DFT results

Compound  Space group  System  Theory  Remark  Result  expt.
NaNb3O8  Ibam  Ti substituting for Nb (8-fold site), 1 in 6  r2SCAN  doubtful: the moment doesn't fit the electron count, so bands are partly filled on this k-mesh  computed widest gap near the Fermi level 2.652 eV; computed gap between filled and empty levels 0.000 eV  -
SrAg2Te2  P-3m1, #164  -  HISS  -  computed widest gap near the Fermi level 2.242 eV; computed gap between filled and empty levels 2.242 eV  -
GaSI  Pmn21, #31  neutral iodine monovacancy, supercell size: 36 atoms  rVV10  -  computed widest gap near the Fermi level 1.129 eV; computed gap between filled and empty levels 0.000 eV  -
LiFeSiO4  Pc, #7  neutral oxygen monovacancy (site 3 of 4), supercell size: 28 atoms  HSE06  doubtful  computed widest gap near the Fermi level 1.891 eV  -
LaOH  R-3m  Cl substituting for O, 1 in 8  M06-SX  -  computed widest gap near the Fermi level 2.829 eV; computed gap between filled and empty levels 0.837 eV; net spin moment of the cell 1 μB; largest spin moment on one atom 0.089 μB  -
CuInSiO4  Imma  Bi substituting for Si, 1 in 6  HSE06  -  computed widest gap near the Fermi level 1.072 eV; computed gap between filled and empty levels 0.496 eV; net spin moment of the cell 1 μB; largest spin moment on one atom 0.424 μB  -
titanite-type CaGe2O5  C2/c, #15  vanadium incorporated on the calcium sublattice, 1 of 4 replaced  LC-ωPBE  doubtful  computed widest gap near the Fermi level 7.770 eV  -
Li3PS4  Pmn21  -  PBE0  -  computed widest gap near the Fermi level 4.660 eV; computed gap between filled and empty levels 4.660 eV  -
KN2O2SF5  P21/m  Se substituting for S, 1 in 4  r2SCAN+D3(BJ)  -  computed widest gap near the Fermi level 2.534 eV; computed gap between filled and empty levels 2.534 eV  -
Pt3PdSe8  -  neutral selenium monovacancy (next to 1 Pd and 2 Pt) in a sheet, supercell size: 48 atoms  r2SCAN  -  computed widest gap near the Fermi level 0.440 eV; computed gap between filled and empty levels 0.440 eV  -
alpha-SrTa2O6  -  hafnium incorporated on the strontium sublattice, 1 of 4 replaced  AM05  -  computed widest gap near the Fermi level 3.426 eV; computed gap between filled and empty levels 0.000 eV  undoped SrTa2O6 (Pnma): band gap 4.4 eV (powder, diffuse-reflection absorption spectroscopy)
Bi2GeO5  Cm  As substituting for O (site 3 of 4), 1 in 20  HISS  doubtful  computed widest gap near the Fermi level 1.314 eV  Bi2GeO5 (orthorhombic, Cmc21): optical gap 3.35 eV (powder, nanostructure, from absorption edge near 370 nm, nanosheet microflowers, UV-vis diffuse reflectance)